DFT results

## RhAlCu6 (P4/mmm)
r²SCAN results
electrical resistivity at 300 K: 6.5 μΩ cm

## Zr2Cu2Si2AsP (P4mm)
GGA-PBEsol results
electrical resistivity at 300 K: 17.2 μΩ cm

## zirconium disilicide (Cmcm)
r²SCAN results
electrical resistivity at 300 K: 16.9 μΩ cm
expt.: resistivity = 35 μΩ cm (295 K)

## TaTiSi (P-62m), on the lattice of ZrTiSi
r²SCAN results
remark: doubtful
electrical resistivity at 300 K: 169.0 μΩ cm

## YPtAg (Cmcm)
r²SCAN results
electrical resistivity at 300 K: 15.4 μΩ cm

## TaNbMoP3 (Cm)
r²SCAN results
electrical resistivity at 300 K: 23.2 μΩ cm

## Ti2Mo2C3 (I4/mmm)
GGA-PBEsol results
electrical resistivity at 300 K: 35.2 μΩ cm

## La2CuO2 (I4/mmm), on the lattice of La2ZnO2
GGA-PBEsol results
remark: doubtful
electrical resistivity at 300 K: 71.8 μΩ cm